| formula | space group | case | theory | remark | result | experiment |
|---|---|---|---|---|---|---|
| Ti₂Ta₂GeSi | P4mm, tetragonal | neutral germanium vacancy (V_Ge), 24-atom supercell | DFT (PBEsol) | - | DOS within ~0.4 eV of E_F 0.744 states/eV per atom | - |
| η-carbide-type Ti₄Cu₂O | - | hydrogen replacing oxygen (H_O), substituted fraction x = 1/4 | DFT (PBEsol) | - | substitution energy 5.6 eV | - |
| NbRhPtCu | I4̄m2, tetragonal | (100) facet, 3.9 Å thick film | DFT (LDA) | - | calculated VBM–CBM gap 0.0 eV | - |
| vacancy-ordered double perovskite cesium hexachlorotellurate(IV) | Fm3̄m, cubic | neutral tellurium-on-chlorine antisite (Te_Cl), 36-atom supercell | DFT (r2SCAN) | - | mean outward displacement of first-shell atoms from the defect site -0.144 Å; largest displacement of a host atom 0.172 Å | - |
| Ta₅Mo₂ | R3̄m, rhombohedral | zirconium replacing tantalum (Zr_Ta) (next to 4 Mo and 10 Ta), 5% Zr doping | DFT (r2SCAN) | - | DOS within ~0.4 eV of E_F 0.912 states/eV per atom | - |
| NaLiV2Se3S | C2/m | - | DFT (r2SCAN) | - | direction-averaged hole mass m_h (harmonic mean) 1.200 m_e; formation energy referenced to the P3̄m1 phases of NaLiV₂S₄ and NaLiV₂Se₄ 8.410 meV/atom | - |
| TiRhPtCu | P-1 | - | DFT (r2SCAN) | - | calculated VBM–CBM gap 0.0 eV | - |
| Ba₃InSe₄Br | Fmmm, orthorhombic | iodine replacing bromine (I_Br), substituted fraction x = 1/4 | DD-r²SCANH | - | calculated width of the largest electronic gap close to E_F 3.782 eV; calculated highest occupied to lowest unoccupied eigenvalue gap 3.782 eV | - |
| MoWGe₂Si₂ | Amm2, orthorhombic | - | DFT (r2SCAN) | - | ΔE_f -0.2 eV per atom | - |
| Hg₂Zn₃S₂Te₃ | Imm2, orthorhombic | (100) facet, 8.4 Å thick film | TASK | - | VBM depth below vacuum 5.2 eV | - |
| NbWS₃Se | - | antimony replacing selenium (Sb_Se) in a sheet, substituted fraction x = 1/6 | r²SCAN-L | doubtful | work function φ 5.8 eV | - |
| magnesium selenate | I4̄, tetragonal | (100) facet, 13.5 Å thick film | DFT (r2SCAN) | - | EA 4.6 eV | - |
| MgHfPt₂Sb₂ | I4̄2d, tetragonal | - | hybrid DFT (HSE06) | - | calculated VBM–CBM gap 0.2 eV | - |
| cubic double perovskite Ba₂ZnUO₆ | - | - | DFT (r2SCAN) | - | unit cell dimension a 8.398 Å | a = 8.397 Å (experimental value quoted from Galasso) |
| D019 Ti₃In | - | tungsten replacing titanium (W_Ti), substituted fraction x = 1/18 | DFT (r2SCAN) | - | unit cell dimension a 5.919 Å; unit-cell parameter c 4.754 Å; average bond length at the dopant site (12 nearest neighbors) 2.920 Å; relative change in volume per atom -0.651 % | - |
| tantalum disulphide | - | bromine replacing sulfur (Br_S) in a sheet, substituted fraction x = 1/24 | DFT (r2SCAN) | - | unit cell dimension a 3.410 Å; thickness t measured between outermost atomic centres 3.286 Å; average bond length at the dopant site (3 nearest neighbors) 2.866 Å; per-atom area change ΔA/A_0 1.518 % | - |
| Sc₄FeBi | C2/c, monoclinic | - | r²SCAN+SOC | - | DOS within ~0.4 eV of E_F 0.810 states/eV per atom | - |
| Sc₃ZrPd₂ | P4/mmm, tetragonal | (110) facet, 9.3 Å thick film | DFT (PBEsol) | doubtful | DOS within ~0.2 eV of E_F 0.795 states/eV per atom | - |
| SnSi₄C₃Ge₂ | Imm2, orthorhombic | - | r²SCAN+rVV10 | - | unit cell dimension a 3.116 Å; b 3.226 Å; unit-cell parameter c 31.79 Å; mass density 4.285 g cm⁻³; average distance from each atom to its closest neighbor 2.025 Å; average interlayer spacing 15.89 Å | - |
| Ca₂PtPd₃Ga₄ | P4̄m2, tetragonal | neutral gallium-on-palladium antisite (Ga_Pd) (4-fold site), 30-atom supercell | MVS | - | DOS within ~0.4 eV of E_F 0.457 states/eV per atom | - |
| Pd₃Au₄ | Immm, orthorhombic | (010) facet, 3.9 Å thick film | hybrid DFT (HSE06) | doubtful: it includes the strain energy of another functional's geometry | specific surface energy 1.3 J/m² | - |
| TiCuAl₆ | P4/mmm, tetragonal | tungsten replacing titanium (W_Ti), substituted fraction x = 1/4 | MACE-MPA-0 (machine-learned potential) | - | substitution energy 1.3 eV | - |
| Ge₅SSe₃Te | R3m, rhombohedral | tin replacing germanium (Sn_Ge) (next to 3 S), substituted fraction x = 1/20 | DFT (PBEsol) | - | calculated width of the largest electronic gap close to E_F 0.270 eV; calculated highest occupied to lowest unoccupied eigenvalue gap 0.270 eV | - |
| RbLi₂YCl₆ | R3̄, rhombohedral | (112̄0) facet, 13.0 Å thick film | optB86b-vdW | - | EA 2.7 eV | - |